Computed values

We ran SCAN+rVV10 on Se (space group R-3m) and found that its cell volume per atom is 25.6 Å3/atom. In experiments on Se (P21/c), the volume is 29.25 Å³/atom (150 K, diffraction).
We ran MACE-MPA-0 (machine-learned potential) on Ti2WCr2Mo (space group C2/m) and found that its cell volume per atom is 15.3 Å3/atom.
We ran r²SCAN on HgInAsS (space group R3m) and found that its cell volume per atom is 27.4 Å3/atom.
When Cd3HgS4 (space group Amm2) is calculated with GGA-PBEsol, the cell volume per atom is 25.0 Å3/atom.